DFT results

Sb4S3Te3 (C2/m), +2% biaxial strain in the (001) plane
functional: PBE+D3(BJ)
lattice parameter along the a axis: 20.54 Å
lattice parameter b: 4.154 Å
cell parameter along the c axis: 6.814 Å
mass per unit volume: 5.543 g/cm^3
average nearest-neighbor distance ⟨dNN⟩: 2.771 Å
min. Sb–1NN distance: 2.583 Å

AlGaSc2N4 (Cm), -1.5% (001) biaxial strain
functional: PBE
lattice parameter along the a axis: 10.07 Å
lattice parameter b: 3.038 Å
cell parameter along the c axis: 5.421 Å
mass per unit volume: 4.911 g/cm^3
average nearest-neighbor distance ⟨dNN⟩: 2.100 Å
min. N–1NN distance: 2.053 Å

Sb2B3N5 (R3m), at 2.5 GPa
functional: PBEsol
lattice parameter along the a axis: 2.827 Å
cell parameter along the c axis: 40.37 Å
mass per unit volume: 6.169 g/cm^3
average nearest-neighbor distance ⟨dNN⟩: 1.720 Å
min. Sb–1NN distance: 2.101 Å
longest Sb bond length in the first coordination shell: 2.334 Å

NbSnTiS6 (P3m1), under uniaxial strain of +1% in the [11-20] direction
functional: PBE+D3(BJ)
lattice parameter along the a axis: 3.462 Å
cell parameter along the c axis: 17.02 Å
mass per unit volume: 4.222 g/cm^3
average nearest-neighbor distance ⟨dNN⟩: 2.482 Å
min. Sn–1NN distance: 2.525 Å
longest Sn bond length in the first coordination shell: 2.536 Å

ReMo3S4Se4 (P3m1), at 1 GPa
functional: PBE+D3(BJ)
lattice parameter along the a axis: 3.186 Å
cell parameter along the c axis: 24.47 Å
mass per unit volume: 7.088 g/cm^3
average nearest-neighbor distance ⟨dNN⟩: 2.447 Å
min. Mo–1NN distance: 2.398 Å
longest Mo bond length in the first coordination shell: 2.516 Å

full-Heusler Ga2RhLi
functional: PBE
lattice parameter along the a axis: 6.082 Å
mass per unit volume: 7.362 g/cm^3
average nearest-neighbor distance ⟨dNN⟩: 2.633 Å
experimental value: a = 6 Å (single crystal, 295 K, single-crystal X-ray diffraction)

NiCo2RuSi8 (Pmmm)
functional: r2SCAN
lattice parameter along the a axis: 3.754 Å
lattice parameter b: 5.563 Å
cell parameter along the c axis: 7.570 Å
mass per unit volume: 5.276 g/cm^3
average nearest-neighbor distance ⟨dNN⟩: 2.315 Å

K3ClI2 (P-3m1)
functional: r2SCAN
lattice parameter along the a axis: 4.817 Å
cell parameter along the c axis: 11.86 Å
mass per unit volume: 2.834 g/cm^3
average nearest-neighbor distance ⟨dNN⟩: 3.373 Å
min. K–1NN distance: 3.243 Å
longest K bond length in the first coordination shell: 3.505 Å

BaTi2Sb2S (P4/mmm), +0.8% uniaxial strain along [001]
functional: PBEsol
lattice parameter along the a axis: 4.668 Å
cell parameter along the c axis: 6.546 Å
mass per unit volume: 5.922 g/cm^3
average nearest-neighbor distance ⟨dNN⟩: 2.677 Å
min. Ti–1NN distance: 2.334 Å
longest Ti bond length in the first coordination shell: 2.334 Å

Ge3Si3N8 (P-6), -2% (0001) biaxial strain
functional: PBEsol
lattice parameter along the a axis: 7.677 Å
cell parameter along the c axis: 3.022 Å
mass per unit volume: 4.459 g/cm^3
average nearest-neighbor distance ⟨dNN⟩: 1.748 Å
min. Ge–1NN distance: 1.808 Å
strain along the (0001) plane normal: 0.935 %

LaFe4Sb12 (Im-3)
functional: PBEsol
lattice parameter along the a axis: 9.054 Å
mass per unit volume: 8.159 g/cm^3
average nearest-neighbor distance ⟨dNN⟩: 2.566 Å
experimental value: a = 9.14 Å (powder, X-ray diffraction)

Al2EuGe2O8 (P-3)
functional: PBE+U
lattice parameter along the a axis: 5.370 Å
cell parameter along the c axis: 7.884 Å

ZrNb2V3N6 (P3m1), +2% uniaxial strain along [0001]
functional: PBE
lattice parameter along the a axis: 2.911 Å
cell parameter along the c axis: 16.40 Å
mass per unit volume: 7.089 g/cm^3
average nearest-neighbor distance ⟨dNN⟩: 2.146 Å
min. N–1NN distance: 2.079 Å
longest N bond length in the first coordination shell: 2.533 Å

Fe2CeCaO6 (R32), at 8 GPa
functional: PBEsol
lattice parameter along the a axis: 5.309 Å
cell parameter along the c axis: 12.50 Å
mass per unit volume: 6.334 g/cm^3
average nearest-neighbor distance ⟨dNN⟩: 1.966 Å
min. O–1NN distance: 1.882 Å
longest O bond length in the first coordination shell: 1.901 Å

Cd5S4Se (Cm), +3% (010) biaxial strain
functional: r2SCAN
lattice parameter along the a axis: 14.34 Å
lattice parameter b: 4.077 Å
cell parameter along the c axis: 10.59 Å
mass per unit volume: 4.747 g/cm^3
average nearest-neighbor distance ⟨dNN⟩: 2.583 Å
min. Se–1NN distance: 2.660 Å

In2Ga2P3As (R3m)
functional: r2SCAN
lattice parameter along the a axis: 4.046 Å
cell parameter along the c axis: 39.91 Å
mass per unit volume: 4.727 g/cm^3
average nearest-neighbor distance ⟨dNN⟩: 2.439 Å
min. In–1NN distance: 2.512 Å
longest In bond length in the first coordination shell: 2.617 Å

MnP-type NiGe, under uniaxial strain of +0.8% in the [100] direction
functional: PBEsol
lattice parameter along the a axis: 5.363 Å
lattice parameter b: 3.423 Å
cell parameter along the c axis: 5.729 Å
mass per unit volume: 8.293 g/cm^3
average nearest-neighbor distance ⟨dNN⟩: 2.327 Å
min. Ge–1NN distance: 2.327 Å
experimental value: NiGe (Pnma): a = 5.381, b = 3.428, c = 5.811 Å (on the paper's own axes)

NiCo2TiSi2 (Pmc21), under uniaxial strain of -3% in the [100] direction
functional: PBEsol
lattice parameter along the a axis: 3.411 Å
lattice parameter b: 7.692 Å
cell parameter along the c axis: 5.211 Å
mass per unit volume: 6.817 g/cm^3
average nearest-neighbor distance ⟨dNN⟩: 2.344 Å
min. Ti–1NN distance: 2.485 Å

ZnB4Sn (Pmmm)
functional: PBEsol
lattice parameter along the a axis: 3.094 Å
lattice parameter b: 3.780 Å
cell parameter along the c axis: 5.369 Å
mass per unit volume: 6.011 g/cm^3
average nearest-neighbor distance ⟨dNN⟩: 2.039 Å

Sn2Si2CGe3 (Amm2)
functional: PBEsol
lattice parameter along the a axis: 3.940 Å
lattice parameter b: 7.746 Å
cell parameter along the c axis: 11.17 Å
mass per unit volume: 5.100 g/cm^3
average nearest-neighbor distance ⟨dNN⟩: 2.259 Å
min. Sn–1NN distance: 2.367 Å

Mn2CdP2O10 (Fddd)
functional: PBE+U
lattice parameter along the a axis: 7.262 Å
lattice parameter b: 11.44 Å
cell parameter along the c axis: 16.42 Å

Ruddlesden-Popper SnSr2O4 (I4/mmm)
functional: r2SCAN
lattice parameter along the a axis: 4.063 Å
cell parameter along the c axis: 12.66 Å
mass per unit volume: 5.690 g/cm^3
average nearest-neighbor distance ⟨dNN⟩: 2.150 Å
min. O–1NN distance: 2.031 Å
longest O bond length in the first coordination shell: 2.066 Å
experimental value: a = 4.037, c = 12.53 Å (K2MgF4 type)

fluorite-type LaH2, CaF2-type starting structure
functional: PBEsol
lattice parameter along the a axis: 5.592 Å
mass per unit volume: 5.354 g/cm^3
average nearest-neighbor distance ⟨dNN⟩: 2.421 Å
minimum distance from La to any other atom: 2.421 Å
experimental value: a = 5.669 Å (fcc), density 5.14 g/cm³ (fcc)

Co3LiO6 (C2/m), +2% (001) biaxial strain
functional: PBEsol
lattice parameter along the a axis: 4.913 Å
lattice parameter b: 8.481 Å
cell parameter along the c axis: 5.045 Å
mass per unit volume: 4.680 g/cm^3
average nearest-neighbor distance ⟨dNN⟩: 1.900 Å
min. Li–1NN distance: 2.154 Å